Simulation summary

bismuth silicon oxide (Bi₁₂SiO₂₀) (space group I23) | LAK | volume: 16.6 Å³ per atom; vs measured: volume = 15.63 Å³/atom (diffraction)
calcite CaCO3 (space group R-3c) | BEEF-vdW | elastic constant C33: 82.1 GPa | elastic constant C44: 31.0 GPa | elastic constant C66: 44.8 GPa; vs measured: C33 = 83.1 GPa (calcite, single crystal, 298 K), C44 = 32.1 GPa (calcite, single crystal, 348 K), C66 = 43.3 GPa (calcite, single crystal)